First-principles data

Compound & Space group & Case & Functional & Remark & Result & expt. \\
\hline
CsLiZrF$_{6}$ & P312, trigonal & neutral O at an interstitial site ($\mathrm{O_{i}}$), 27-atom cell & DFT-PBEsol & - & calculated widest band gap in the vicinity of the Fermi level 3.298 eV; calculated occupied-unoccupied gap 3.298 eV & - \\
ZrSn$_{2}$S$_{4}$Se$_{2}$ & C2/m, monoclinic & two-dimensional crystal, 2 layers & rVV10 & - & valence band maximum below the vacuum level 6.42 eV & - \\
Sc2CrC2 & C2/m & (001) surface, 16.5 Å film & DFT-PBEsol & - & E$_{vac}$ − E$_{F}$ 3.39 eV & - \\
Ba2MgAu3Ge4 & P-4m2 & Ga substituting for Ge (site 1 of 3), 1 in 16 & DFT-r2SCAN & - & substitutional energy -0.34 eV & - \\
TaWMo$_{4}$Al$_{2}$ & R-3m, rhombohedral & Zr substituting for Ta ($\mathrm{Zr_{Ta}}$), 1 in 4 & MS-PBEl & - & electronic DOS in a window of about ±0.4 eV centered on the Fermi energy 0.954 states/eV per atom & - \\
Ca$_{2}$CdAs$_{2}$(100) slab & Cmc2$_{1}$, orthorhombic & 8.6 Å film & HSEsol & - & calculated E$_{g}$ 1.05 eV & bulk Ca2CdAs2 (Cmc21): band gap = 1.0 eV (UV/vis absorption) \\
ZrV$_{6}$MnFe & Cm, monoclinic & - & SevenNet-l3i5 (machine-learned potential) & - & shear modulus (VRH average) 27.28 GPa; isotropic Young's modulus in the Voigt–Reuss–Hill (VRH) scheme 77.40 GPa; maximum phonon frequency at Γ (simulation cell) 290.4 1/cm; mixing enthalpy with respect to C2/m ZrV$_{6}$Mn$_{2}$ and C2/m ZrV$_{6}$Fe$_{2}$ -18.54 meV per atom; Poisson's ratio (Voigt–Reuss–Hill average) 0.419; longitudinal wave velocity of the polycrystalline aggregate 5.363 km s⁻¹ & - \\
SnSiGe$_{2}$(110) slab & Imm2, orthorhombic & 3.9 Å film, hydrogen-capped & DFT (LDA) & - & valence band maximum below the vacuum level 5.78 eV & - \\
MnIr2Ni6 & P-1 & (001) surface, 21.6 Å film & vdW-DF-C09 & not the ground state & electronic DOS in a window of about ±0.2 eV centered on the Fermi energy 1.732 states/eV per atom; DOS spin polarization near E$_{F}$ -5.00 %; largest on-site spin moment 2.839 μB & - \\
LaCr$_{6}$S$_{8}$ & R-3, rhombohedral & Cl substituting for S ($\mathrm{Cl_{S}}$) (3-fold site), 1 in 16 & DFT-HSE06 & - & electronic DOS in a window of about ±0.4 eV centered on the Fermi energy 0.263 states/eV per atom & - \\
K$_{2}$VBr$_{6}$ & C2/m, monoclinic & - & DFT (LDA) & - & magnetization M 0.11 μB/atom & - \\
NaCu3ZrSe2S2 & Cmm2 & - & WC & - & electron effective mass 0.28 m0 & - \\
BaPdO$_{3}$(11-20) slab & P6$_{3}$mc, hexagonal & 5.7 Å film & vdW-DF-cx & - & calculated E$_{g}$ 1.39 eV & - \\
Cs$_{2}$Hg$_{3}$Ge$_{2}$S$_{8}$(001) slab & P-1, triclinic & 8.5 Å film & HSEsol & - & EA 3.42 eV & - \\
SrCu4As2 & P42/mnm & - & DFT-r2SCAN & - & electronic DOS in a window of about ±0.4 eV centered on the Fermi energy 0.225 states/eV per atom & - \\
Hf$_{4}$Zr$_{3}$N$_{7}$ & C2/m, monoclinic & neutral antisite Zr on the Hf sublattice ($\mathrm{Zr_{Hf}}$) (site 2 of 2), 42-atom cell & r2SCAN+SOC & - & electronic DOS in a window of about ±0.4 eV centered on the Fermi energy 0.312 states/eV per atom & - \\